According to DFT (r2SCAN), the (010) facet of monoclinic Ca<sub>2</sub>AlGeAs in P2<sub>1</sub>/m (film thickness 4.2 Å) has a calculated band gap E<sub>g</sub> of 0.53 eV.
At the DFT (r2SCAN) level, Sn substituting for Al in RuNiGaAl in Pmmm (12.5% Sn) shows a D(E) averaged from about 0.4 eV below to about 0.4 eV above E<sub>F</sub> of 0.345 states/eV per atom.
According to OFR2, neutral H at an interstitial site in hexagonal LaIrGe in P6<sub>3</sub>/mmc (24-atom supercell, referenced to the pure elements) (remark: doubtful: it includes the strain energy of another functional's geometry) has a formation energy E<sub>f</sub> of -0.37 eV.
According to r²SCAN+SOC, a W-for-vanadium substitution (site 2 of 2) in hexagonal V<sub>4</sub>InC<sub>2</sub>Sb in P-6m2 (site fraction 1/16) has a D(E) averaged from about 0.4 eV below to about 0.4 eV above E<sub>F</sub> of 0.742 states/eV per atom.
According to DFT-PBEsol, Pb3Zn2Sn3S8 in Cm has a formation energy of -0.52 eV atom⁻¹.
According to hybrid DFT (HSE06), tetragonal Cs<sub>2</sub>NbSeCl<sub>5</sub> in I4mm has a calculated smallest valence-to-conduction band gap at the same k-point of 2.822 eV and a harmonic average of the effective mass of holes over crystal directions of 1.660 m₀.
According to DFT-PBEsol, double perovskite La<sub>2</sub>CoPtO<sub>6</sub> has a max. atomic spin moment m<sub>s</sub> of 2.354 μB. In the lab, it shows an ordered moment of 2.8 μB (monoclinic double perovskite, for Co, 12 K, neutron powder diffraction).
According to BEEF-vdW, the (010) facet of monoclinic CuBSSe in Cc (film thickness 10.8 Å) has an ionization energy of 5.45 eV.
At the HSEsol level, a Cl-for-S substitution in monoclinic Y<sub>6</sub>PtTe<sub>3</sub>S<sub>2</sub> in C2/m (site fraction 1/8) shows a D(E) averaged from about 0.4 eV below to about 0.4 eV above E<sub>F</sub> of 0.325 states/eV per atom.
According to DFT (r2SCAN), the (110) facet of tetragonal TiTaNbRh in P4mm (film thickness 9.0 Å) has a workfunction of 4.27 eV.
At the hybrid DFT (HSE06) level, cubic Ta<sub>2</sub>Fe<sub>6</sub>B in Fm-3m shows a D(E) averaged from about 0.4 eV below to about 0.4 eV above E<sub>F</sub> of 0.700 states/eV per atom, a spin polarization around the Fermi energy of -41.14 % and a max. atomic spin moment m<sub>s</sub> of 2.209 μB.
At the hybrid DFT (HSE06) level, the (11-20) surface of La2SbSe in R-3m (6.6 Å film) shows a calculated band gap E<sub>g</sub> of 0.00 eV.
At the DFT (LDA) level, a Ti-for-In substitution (next to 3 As and 1 Sb) in monoclinic InAl<sub>2</sub>As<sub>2</sub>Sb in Pm (site fraction 1/4) shows a M<sub>tot</sub> per cell of 0.980 μB and a max. atomic spin moment m<sub>s</sub> of 0.890 μB.
According to DFT (LDA), monoclinic Li<sub>2</sub>BaSiSSe<sub>3</sub> in Cm has a harmonic average of the effective mass of holes over crystal directions of 0.679 m₀.
According to hybrid DFT (HSE06), a Sn-for-Sb substitution (4-fold site) in tetragonal Y<sub>2</sub>Ni<sub>4</sub>GeSb<sub>3</sub> in P-4m2 (site fraction 1/12) has a D(E) averaged from about 0.4 eV below to about 0.4 eV above E<sub>F</sub> of 0.352 states/eV per atom.
According to DFT (r2SCAN), a neutral P antisite on the Si site in Y4SiPTe2 in P2/m (32-site supercell, all Δμ = 0 relative to the elemental phases) has a formation energy E<sub>f</sub> of -1.93 eV.
According to DFT-PBEsol, a Hf-for-Cu substitution in B2 PdCu (site fraction 1/16) has a D(E) averaged from about 0.4 eV below to about 0.4 eV above E<sub>F</sub> of 0.521 states/eV per atom.
According to HSEsol, the (100) surface of CsPb2Cl5 in Immm (8.7 Å film) has a calculated band gap E<sub>g</sub> of 4.23 eV. As measured, CsPb2Cl5 (I4/mcm) has an optical gap of 4.27 eV (from a direct Tauc plot, at an unstated temperature, by optical absorption, on a thin single-crystal plate).
At the DFT-PBEsol level, the (0001) facet of hexagonal BaMg<sub>3</sub> in P6<sub>3</sub>/mmc (film thickness 8.0 Å) (remark: doubtful: the cell, or its vacuum, may be too small for this result) shows an E<sub>surf</sub> of 0.52 J/m2.
At the DFT (r2SCAN) level, β-RbSiH<sub>3</sub> shows a calculated smallest valence-to-conduction band gap at the same k-point of 2.580 eV.
At the DFT (r2SCAN) level, rhombohedral Mg<sub>5</sub>Zn in R32 shows a V/N of 20.8 Å^3/atom.
According to PET-OMat-S (machine-learned potential), cubic RuAl<sub>12</sub> in Im-3 has a longitudinal wave speed c<sub>L</sub> in a polycrystal of 6.852 km/s, a transverse elastic wave velocity in the polycrystal of 3.867 km/s and an elastic-constant Debye temperature T<sub>D</sub> of 504.5 K.
According to DFT (r2SCAN), cubic ordered K<sub>0.5</sub>Rb<sub>0.5</sub>UO<sub>3</sub> in Fm-3m has a Voigt–Reuss–Hill shear modulus of 74.09 GPa, an aggregate Young's modulus Y (VRH) of 190.0 GPa, a frequency of the highest optical mode at Γ in the computed cell of 804.6 cm⁻¹, a max. atomic spin moment m<sub>s</sub> of 1.083 μB, a ΔH<sub>mix</sub> relative to RbUO<sub>3</sub> (Pm-3m) and KUO<sub>3</sub> (Pm-3m) of 0.691 meV/atom and a Hill-averaged Poisson ratio of 0.282.
At the RS-DDH level, a Cr-for-Al substitution in pseudobrookite-type Al<sub>2</sub>TiO<sub>5</sub> (12.5% Cr doping) shows a calculated max. energy gap near E<sub>F</sub> of 4.787 eV, a calculated occupied-unoccupied gap of 4.787 eV, a M<sub>tot</sub> per cell of 3 μB and a max. atomic spin moment m<sub>s</sub> of 2.531 μB.